## SnSi6C (Cm, #8), (010)-oriented surface, 9.1 Å slab
HSEsol results
computed E_g: 0.0 eV

## In2SbSe (P4/mmm, #123), (110)-oriented surface, 8.9 Å slab
hybrid DFT (HSE06) results
computed E_g: 0.0 eV

## CaAuAgIn (F-43m, #216)
r²SCAN+rVV10 results
computed E_g: 0.0 eV

## IrCo4Pt (P-3m1, #164), (11-20)-oriented surface, 7.8 Å slab
GAM results
computed E_g: 0.0 eV

## GaAl3As2SbP (Pm, #6)
DFT (r2SCAN) results
computed E_g: 1.0 eV

## RuCoNi2 (P-6m2, #187), (11-20)-oriented surface, 6.4 Å slab
hybrid DFT (HSE06) results
computed E_g: 0.0 eV

## Ba5Mg (P4/mmm), (110) surface, 6.1 Å film
hybrid DFT (HSE06) results
computed E_g: 0.0 eV

## Hf5Se4 (I4/m, #87)
HSE12 results
computed E_g: 0.0 eV

## magnesium telluride (MgTe) (R-3m, #166), two-dimensional (2D) nanosheet, 2L
HSEsol results
computed E_g: 3.3 eV
expt.: bulk MgTe (F-43m): band gap 3.6 eV

## FrLuS2 (R-3m, #166), (11-20)-oriented surface, 7.9 Å slab
hybrid DFT (HSE06) results
computed E_g: 3.1 eV

## BaCaPb (P4/nmm, #129), (001)-oriented surface, 8.4 Å slab
hybrid DFT (HSE06) results
computed E_g: 0.5 eV

## Ta3W (R-3m, #166), (0001)-oriented surface, 5.6 Å slab
hybrid DFT (HSE06) results
computed E_g: 0.0 eV

## Cs2NiBr5 (I4mm, #107), (100)-oriented surface, 11.3 Å slab
HISS results
computed E_g: 1.1 eV

## Ca2CdO3 (Immm, #71), (001)-oriented surface, 5.0 Å slab
hybrid DFT (HSE06) results
computed E_g: 1.7 eV

## Al2WO6 (P-31m, #162)
sX-LDA results
computed E_g: 3.5 eV

## CaMg2Cu2 (I4/mmm, #139), (100)-oriented surface, 6.2 Å slab
hybrid DFT (HSE06) results
computed E_g: 0.0 eV